DFT results

At the r2SCAN level, Ti3Ga5 [Pmmm] shows a volume of 15.4 Å³ per atom.

According to PBEsol, the Tc-Ir-Pt-Be compound TcIr4PtBe4 [P4/mmm] has a density of 15.96 g/cm³ and a states at Fermi level of 0.41 per eV per atom.

According to r²SCAN+rVV10, the Ca-Cu compound CaCu [P63/mmc] has a volume of 26.2 Å³ per atom.

According to r2SCAN, NaPdP [P4/mmm] has an energy of formation of -0.37 eV per atom.

At the r2SCAN level, Ba2AgPH2 [P63/mmc] shows a volume of 23.6 Å³ per atom.

According to r²SCAN, from the Fermi surface, Zr3Os [P4/mmm] has a mean plasma frequency of 4.92 eV.

According to r2SCAN, Li2NiSi [P4/nmm] has a density of 3.45 g/cm³, an energy above competing phases of 10 meV/atom, a cohesive energy of 3.49 eV/atom and a states at Fermi level of 0.37 per eV per atom.

According to r2SCAN, barium zinc oxide [P3121] has an electronic permittivity of 3.89.

At the r2SCAN level, SrB2C6 [P6/mmm] shows a computed band gap of 0.00 eV.

At the r2SCAN level, MgB2C2 [Pnnm] shows a net moment of 0.00 μB per atom.

According to r2SCAN, Cs2PoS2 [Immm] (remark: without LO-TO splitting) has a top optical phonon of 252 cm⁻¹.

According to time-dependent LDA, cesium hexachloroselenate(IV) [Fm-3m] has a main peak of electron energy loss by TDDFT of 22.9 eV.

According to isotropic Eliashberg theory in r²SCAN, AuTl2 [I4/mcm] has a superconducting temperature by isotropic Eliashberg theory of 2.7 K. When AuTl2 (I4/mcm) is measured, the superconducting temperature is 4.2 K (C16).

At the r2SCAN level, NaCu2NbS4 (sodium copper niobium sulfide) [P-42m] shows a net moment of 0.00 μB per atom.

At the r²SCAN+rVV10 level, Ta2Be2Si (tantalum beryllium silicide) [Cmcm] shows a width of the hyperbolic range of photon energy of 0.00 eV, a chroma C* of 4, a lightness L* of 75, a redness a* of 1, a yellowness b* of 4 and a least plasma energy over polarisations of 3.12 eV.

According to HSE06, Na5AgSb2S6 [Pm] has a computed band gap of 3.01 eV.

At the r2SCAN level, CsScTe3 (cesium scandium telluride) [P21/c] (nonmagnetic calculation) shows an energy of formation of -1.10 eV per atom.

At the PBEsol, for the best-conducting or the mean polarisation level, the Sr-Pt-Ga compound SrPt2Ga [R-3m] (wavelength: 800, thickness: 10) (remark: above a zero of ε1 at 6.75 eV that is too damped to count) shows an energy of the lowest plasmon for the best-conducting or the mean polarisation of 10.66 eV.

At the r2SCAN level, paraelectric strontium bismuth tantalum oxide [I4/mmm] shows a net moment of 0.00 μB per atom.

According to HSE06, Cd2SiS4 [I-42m] has a computed least direct gap of 3.67 eV.

According to PBEsol, quasi-harmonic to first order, CaTi3N4 (calcium titanium nitride) [R-3m] has a mean linear thermal expansion at 300 K by PBEsol of 8.7 10⁻⁶/K, a mean linear thermal expansion from 300 to 1000 K by PBEsol of 10.4 10⁻⁶/K and a mean Grüneisen parameter at 300 K by PBEsol of 1.98.

According to r2SCAN, LuNiOsH6 (lutetium nickel osmium hydride) [R3m] has a volume of 8.8 Å³ per atom.

According to r2SCAN, Si2B3ON5 [Cm] has a volume of 11.8 Å³ per atom.

According to r2SCAN, CsScHf2O6 (cesium scandium hafnium oxide) [Imm2] has an energy above competing phases of 10 meV/atom.

According to r2SCAN, NaBiP2Se6 [P21] has a net moment of 0.00 μB per atom.

According to r²SCAN+rVV10, InGe2SbTe5 [P3m1] has a net moment of 0.00 μB per atom.

According to r2SCAN, the Pd-Tl compound PdTl [P6/mmm] has a net moment of 0.00 μB per atom.

At the r²SCAN, at 300 K with vibrations level, Mo2P3 (molybdenum phosphide) [P-6m2] shows a volume at 300 K with vibrations by r2SCAN of 15.68 Å³ per atom.

At the r2SCAN level, Ra2BaI3F3 [Pmmn] shows a volume of 30.7 Å³ per atom.

At the r²SCAN+D4 level, zirconyl sulphate [C2/c] shows a net moment of 0.00 μB per atom.

According to derived from HSE06 and from r²SCAN's bands fitted to HSE06's (with spin-orbit coupling), BeO [Pbam] (temperature: 300, bands: hse06, carriers: holes, doping: 19) has a computed band gap with spin-orbit coupling of 9.35 eV. As measured, BeO (wurtzite, P63mc) has a band gap of 10.6 eV.

At the r²SCAN, of the electrons alone, at long wavelengths level, Sm2ScV3O12 (samarium scandium vanadium oxide) [I41/amd] shows a refractive index of 2.037 and a birefringence of 0.226.